DFT results

chalcopyrite magnesium silicon diphosphide (I-42d); HSE06@PBE; calculated bandgap 2.0 eV [measured: band gap = 2.2 eV]
ordered Hf0.25Ti0.75Si0.75Ge0.25 (Pm), +1.6% (010) biaxial strain; DFT-PBEsol; a-axis lattice constant 5.148 Å; lattice parameter b 3.638 Å; lattice parameter c 6.717 Å; theoretical density 6.321 g/cm³; mean NN distance 2.526 Å; shortest Hf nearest-neighbour distance 2.629 Å
ordered Sn0.5Ge1.5SiN4 (Pm), +1% (010) biaxial strain; MACE-MPA-0+D3(BJ) (machine-learned potential); average volume per atom 13 Å³/atom
orthorhombic platinum monosilicide (Pnma), uniaxial strain ∥ [001]: -1.6%; DFT-PBE; average DOS within approximately ±0.2 eV of the Fermi level 0.238 states/eV per atom; strain energy 2.251 meV atom⁻¹; σ (uniaxial, tension positive) -2.923 GPa
Bi2FeAlO6 (R3), under biaxial strain of +2.4% in the (11-20) plane, other dimensions fixed; DFT-PBE (remark: doubtful); electron effective mass m* 7.63 mₑ
ZrTaAl2 (P3m1), at the lattice parameters of TiTaAl2; DFT-PBE; average DOS within approximately ±0.4 eV of the Fermi level 0.765 states/eV per atom
InSb (Immm); DFT-PBEsol; a-axis lattice constant 3.180 Å; lattice parameter b 5.581 Å; lattice parameter c 6.012 Å; theoretical density 7.364 g/cm³; mean NN distance 3.006 Å [measured: a = 3.18 Å (synchrotron X-ray diffraction, on the paper's own axes); InSb (zincblende, F-43m): density = 5774 kg/m³ (300 K)]
8H-zinc monosulfide, at a pressure of 6 GPa; DFT-PBEsol; average volume per atom 18 Å³/atom [measured: ZnS (8-layer polytype, P63mc) at ambient pressure: volume = 19.71 Å³/atom (diffraction)]
titanium orthosilicate (F-43m), initial structure: F-43m; PBE+U; average volume per atom 21 Å³/atom
BiCrMn6O12 (Cm); DFT (r2SCAN); magnetic moment per atom 1.4 Bohr magnetons per atom
4H-Si (P63/mmc); DFT-PBEsol (remark: without LO-TO splitting); highest phonon wavenumber at q = 0 (without LO–TO splitting) 506 1/cm [measured: Si (Fd-3m): highest zone-centre phonon = 520 cm⁻¹ (Raman scattering)]
barium aluminum tantalate (Fm-3m); DFT-PBE; compression modulus 160 GPa